Simulation summary

According to HSE06+D3, SiAs (space group R3m) has a computed E_g (direct) of 2.03 eV, a computed band gap with SOC of 0.37 eV, a density ρ of 4.00 g/cm^3 and an energy above the convex hull of competing phases of 22 meV atom⁻¹. Experiment gives SiAs (C2/m) a band gap of 1.45 eV (powder, diffuse reflectance) and a density of 3.76 g/cm³.
At the DFT-r2SCAN level, La3 Tl2 (space group P4/mbm) shows a density ρ of 8.04 g/cm^3, an energy above the convex hull of competing phases of 34 meV atom⁻¹, an atomisation energy per atom of 3.65 eV/atom and an electronic density of states at the Fermi level N(E_F) of 1.00 per eV per atom.
According to r2SCAN+D4, TaTe2 (space group C2/m) has a density ρ of 8.99 g/cm^3, an energy above the convex hull of competing phases of 21 meV atom⁻¹ and an electronic density of states at the Fermi level N(E_F) of 0.46 per eV per atom. Experiment gives TaTe2 (phase not stated) a density of 9.4 g/cm³ (monoclinic).
According to DFT-r2SCAN, Ac1 Al9 Co2 (space group P6/mmm) has a bulk modulus of 99 GPa.
At the DFT-r2SCAN level, Pd1 Re3 Ti3 W3(112) (space group P4/mmm) shows a specific surface energy of 3.28 J m-2.
At the HSEsol level, CsTaSiS5 (space group P-1) shows a computed band gap of 1.63 eV.
According to r2SCAN+U+rVV10, Cu3 O4 (space group P21/c) has a shear modulus of elasticity of 54 GPa and a Young modulus of 145 GPa.
According to DFT-r2SCAN, Li5 O30 V12 (space group P2/m) has a bulk modulus of 99 GPa.
According to G0W0 from r2SCAN (with r2SCAN's spin-orbit coupling added), NiAs-type MgSe (space group P63/mmc) has a computed minimum direct band gap (G0W0+SOC) of 4.02 eV and a computed difference between the direct and fundamental band gaps (G0W0+SOC) of 0.02 eV.
According to G0W0 with spin-orbit coupling, Br3 Cd2 Cl7 Tl6 (space group Pm) has a computed band gap of 3.74 eV.
At the DFT-r2SCAN level, Ga1 Mg1 Rh2(10-13) (space group P63/mmc) shows a specific surface energy of 1.48 J m-2.
According to DFT-r2SCAN, Al1 Si5 Ta3 (space group C2) has a net magnetic moment μ of 0.00 μB per atom.